DFT results

PBE gives O20 Ru1 Ti1 V4 W2 in #6 (under uniaxial strain of +2.4% in the [001] direction, other dimensions fixed) (remark: doubtful: the gap is so narrow that the bands may be crossed or inverted) a calculated direct band gap of 0.237 eV.
PBE0 predicts that ScHO2 in P63/mmc has a calculated direct band gap of 6.698 eV.
PW91 predicts that Cs1 In1 O6 Ti2 in #121 (under 4 GPa pressure) has a calculated direct band gap of 1.497 eV.
HSE06 gives Al3 O6 Sc1 in #164 (under 8 GPa pressure) a calculated direct band gap of 6.188 eV.
r²SCAN gives a 2D form of Ge2 S5 Y2 a calculated direct band gap of 1.265 eV.
WC predicts that Lu1 Te2 Tl1 in #140 has a calculated direct band gap of 0.890 eV.
PBE gives ordered Hf<sub>0.25</sub>Zr<sub>0.75</sub>O<sub>2</sub> in #115 a calculated direct band gap of 4.204 eV.
GLLB-SC predicts that WMoSe4 in P-6m2 (+0.75% biaxial strain in the (0001) plane) has a calculated direct band gap of 1.559 eV. Measurements on unstrained WMoSe4 (alloy, P63/mmc) find a smallest direct gap of 1.6 eV (80 K, reflectance).
WC predicts that Cs2PdF6 in Fm-3m has a calculated direct band gap of 2.298 eV.
B3PW91 predicts that MoSeTe in P63mc (+1% biaxial strain in the (0001) plane, other dimensions held) has a calculated direct band gap of 2.157 eV.
LDA gives half-Heusler HfPtGe in #216 a calculated direct band gap of 1.707 eV.
HSE06 gives Al1 N3 Sc1 Y1 in #156 a calculated direct band gap of 2.540 eV.
HSE06@PBE gives tetragonal YOCl in #129 a calculated direct band gap of 6.705 eV.
PBE+D3(BJ) predicts that In1 S1 in #12 has a calculated direct band gap of 1.473 eV. In the lab, In1 S1 (orthorhombic, Pnnm) shows a smallest direct gap of 2.58 eV (single crystal, 10 K, optical absorption).
PBE0@PBE gives Al1 Ga1 O3 in #146 a calculated direct band gap of 6.505 eV. As measured, Al1 Ga1 O3 (alloy, R-3c) has a band gap of 6.45 eV (film, XPS energy-loss onset).
SCAN gives 4H-GeC a calculated direct band gap of 3.439 eV.
HSE06 predicts that Cd1 Li2 Si1 Te4 in #82 has a calculated direct band gap of 2.522 eV.
HSE06@PBE gives InAlO3 in R32 (-1.2% biaxial strain in the (10-10) plane) a calculated direct band gap of 4.310 eV.
B3LYP gives ordered Mg<sub>0.125</sub>Cd<sub>0.375</sub>Zn<sub>0.5</sub>O in #6 a calculated direct band gap of 2.207 eV.
GW (G0W0@PBE) gives beta-cristobalite SiO<sub>2</sub> in #122 a calculated direct band gap of 8.745 eV. Experiment gives SiO2 (P42/mnm) an optical gap of 8.75 eV (single crystal, 290 K, optical absorption threshold).
PBEsol0 predicts that LN-type ZnTiO<sub>3</sub> (+1.5% uniaxial strain parallel to [1-100]) has a calculated direct band gap of 5.257 eV. Experiment gives unstrained ZnTiO3 (R-3) a band gap of 3.06 eV.
HSE06 predicts that Ga1 O6 Sc3 in #148 (under 3 GPa pressure) has a calculated direct band gap of 6.279 eV.
optB88-vdW predicts that F1 I1 K2 in #123 (under 1 GPa pressure) has a calculated direct band gap of 2.955 eV.
PBE+rVV10L predicts that Ti2N2O in Cmc21 has a calculated direct band gap of 2.157 eV.